HSE06@PBE run on CdMoO6Se, 2D sheet, +1% equibiaxial in-plane strain finished: ionization potential = 9.7 eV
MACE-MPA-0 (machine-learned potential) run on Cu2GeLi4Sb [P-4m2, #115], (100)-plane biaxial strain: +3.6% finished: V/N = 15 Å³ per atom
PET-OMAD-S+D3(BJ) (machine-learned potential) run on NbO5Ta [P2/m, #10], (010)-plane biaxial strain: -1.5% finished: V/N = 12 Å³ per atom
PBEsol run on MgP2Ru [R3m, #160] (remark: doubtful: the average over energy may be far from the value at the Fermi level itself, and can even change the other way) finished: D(E) averaged from about 0.2 eV below to about 0.2 eV above EF = 0.814 states/eV per atom
r2SCAN run on CsCl-type RuV finished: net magnetization = 0.4 μB per atom
PBEsol run on Zr3VN [Cmcm] (remark: doubtful: it includes the strain energy of another functional's geometry) finished: ΔHf = -0.7 eV/atom
rev-vdW-DF2 run on PbSe2Zn [R-3m, #166] finished: ΔHf = -0.4 eV/atom
PBE run on AuLaO2 [R-3m, #166] finished: calculated lowest direct bandgap = 2.773 eV
PBEsol run on O6PbSrTiZr [F-43m, #216] finished: ΔHf = -2.9 eV/atom
PET-OMat-S (machine-learned potential) run on cubic chromium nitride (remark: not the ground state) finished: V/N = 9 Å³ per atom [experimental value: volume 8.92 Å³/atom (diffraction)]
PBE run on Cu2Sb2Sr [P-4m2, #115] finished: D(E) averaged from about 0.2 eV below to about 0.2 eV above EF = 0.399 states/eV per atom
SCAN run on BaHfO6PbSr [F-43m, #216] (remark: doubtful) finished: electron band mass = 0.33 m₀
r2SCAN run on iron antimonate [Cmmm, #65], uniaxial [010] strain of +2.4% finished: net magnetization = 0.0 μB per atom
PBE run on Cd2Zn2S3Te [P3m1] finished: unit-cell parameter a = 4.119 angstrom, c-axis length = 13.78 angstrom, mass density = 4.750 g cm⁻³, mean nearest-neighbour distance = 2.493 angstrom
PBEsol run on Ba2O6SnZr [P4/mmm, #123], under 5 GPa finished: V/N = 14 Å³ per atom
r2SCAN run on AsO5V2 [I41/amd, #141] finished: largest local spin magnetic moment μ_spin = 2.280 Bohr magnetons
HSE06@PBE run on MoS2Se2W [P3m1, #156], (0001)-plane biaxial strain: +2.4% finished: calculated bandgap energy = 1.1 eV [experimental value: MoS2Se2W (alloy, P63/mmc): optical gap 1.74 eV (nanostructure, UV-Vis absorbance)]
PBEsol run on gallium selenide, 2D sheet, -0.8% equibiaxial in-plane strain finished: ionization potential = 5.9 eV
optB88-vdW run on silicon disulfide [P42/mnm, #136] finished: V/N = 18 Å³ per atom [experimental value: SiS2 (I-42d): volume 21.34 Å³/atom (diffraction)]
PBE run on L12 FePd3 finished: net magnetization = 1.1 μB per atom [experimental value: saturation moment per atom 1.09 μB (Cu3Au type, 0 K, ordered state)]
PBEsol run on AsNi2P [C2/m, #12], (100)-plane biaxial strain: +1.6% finished: unit-cell parameter a = 11.38 angstrom, b = 3.546 angstrom, c-axis length = 6.155 angstrom, mass density = 7.009 g cm⁻³, mean nearest-neighbour distance = 2.300 angstrom, shortest bond length from Ni to its first coordination sphere = 2.248 angstrom
PBE run on CoH5LiSc [P4/nmm, #129], biaxially strained by +3% in the (001) plane, cell otherwise fixed finished: calculated lowest direct bandgap = 0.165 eV
MACE-MPA-0 (machine-learned potential) run on O2P2Se [I4/mmm, #139] finished: wavenumber of the lowest-lying optical phonon at the Brillouin zone centre (negative if imaginary) = -377.1 1/cm
LDA run on GePb4Sn3 [P2, #3] finished: V/N = 36 Å³ per atom